Computed values

HSE predicts that Ge2SnTe4 in No. 12 has a calculated E_g of 0.00 eV.
r²SCAN+SOC gives the (110) surface plane of HfTaC2 in No. 129 (t_film = 11.3 Å) a calculated E_g of 0.00 eV.
Measurements on BiNbO4 (phase not stated) find a band gap of 2.6 eV. HISS+SOC gives bismuth orthoniobate (BiNbO4) in No. 15 a calculated E_g of 4.00 eV.
DD-PBE0 gives KLiTe in No. 129 a calculated E_g of 3.88 eV.
r²SCAN+D3(BJ) predicts that the (11-20) surface of Ga2Al2NP3 in R3m (7.3 Å film) has a calculated E_g of 1.91 eV.
r²SCAN predicts that the (11-20) surface plane of Sc2PAs in No. 194 (t_film = 5.6 Å) has a calculated E_g of 0.20 eV.
HSE12 predicts that the (10-10) surface plane of YGa3Al2 in No. 164 (t_film = 3.9 Å) has a calculated E_g of 0.00 eV.
optB88-vdW predicts that Zr6AlGaP in No. 174 has a calculated E_g of 0.00 eV.
OFR2 predicts that Hf2ScRh2In3 in No. 40 has a calculated E_g of 0.00 eV.
GGA-PBEsol predicts that a (10-10)-oriented slab of SrMgGa4 (thickness t ≈ 12 Å (ordered-cell indices), Pb substitution at the outermost Ga sites) has a calculated E_g of 0.00 eV.
vdW-DF-cx gives CaPtAl4 in No. 63 a calculated E_g of 0.00 eV.
HSE predicts that the (100) surface plane of LaCu2P2 in No. 129 (t_film = 6.3 Å) has a calculated E_g of 0.00 eV.
GGA-PBEsol gives the (100) surface plane of Ti3Pd7 in No. 12 (t_film = 6.9 Å) a calculated E_g of 0.00 eV.
DD-RSH-CAM gives Sr2AuO2Cl in No. 166 a calculated E_g of 5.47 eV.
r²SCAN gives MgSc2Ge2 in No. 127 a calculated E_g of 0.00 eV.
GGA-PBEsol gives the (100) surface of WPt3 in Pmmn (4.5 Å film) a calculated E_g of 0.00 eV.
HSE gives a (001) film of NbV6Mo2 (about 9 Å thick (on the ordered crystal's own axes), with Ti for the outermost V) a calculated E_g of 0.00 eV.
Measurements on bulk NbPtGe (Pnma) find a band gap of 0 eV (metallic, no gap). HSE gives the (010) surface plane of NbPtGe in No. 62 (t_film = 7.9 Å) a calculated E_g of 0.00 eV.
r²SCAN+SOC gives Ta3Nb3Pt2 in No. 155 a calculated E_g of 0.00 eV.
HSE gives BaMg2AgSi in No. 107 a calculated E_g of 0.00 eV.
HSE predicts that the (110) surface of Ti2PdCu2 in P4/nmm (4.5 Å film) has a calculated E_g of 0.00 eV.
GGA-PBEsol predicts that a (001) film of Al5Se8 (about 10 Å thick) has a calculated E_g of 0.00 eV.
When bulk LaCo2P2 (I4/mmm) is measured, the band gap is 0 eV (a metal, no gap). LDA gives the (101) surface plane of ThCr2Si2-type LaCo2P2 (t_film = 7.1 Å) a calculated E_g of 0.00 eV.
HSEsol predicts that Pb3Se2Te in No. 10 has a calculated E_g of 0.52 eV.
HSE predicts that TaCuGe in Pnma has a calculated E_g of 0.00 eV.
HSE predicts that BaSrZn6In in No. 156 has a calculated E_g of 0.00 eV.
HSE predicts that BaHo2PdO5 in P4/mbm has a calculated E_g of 4.05 eV.
HSE gives the (311) surface of Ir2Si in Fm-3m (11.8 Å film) a calculated E_g of 0.00 eV.
optPBE-vdW gives ScPdCu3Ni in No. 160 a calculated E_g of 0.00 eV.
r²SCAN predicts that the (0001) surface plane of Bi3Se3O in No. 176 (t_film = 9.0 Å) has a calculated E_g of 0.00 eV.
r²SCAN predicts that ZnCd3Te4 in No. 215 has a calculated E_g of 1.26 eV.
HSE gives the (100) surface of W7Mo5 in C2/m (20.0 Å film) a calculated E_g of 0.00 eV.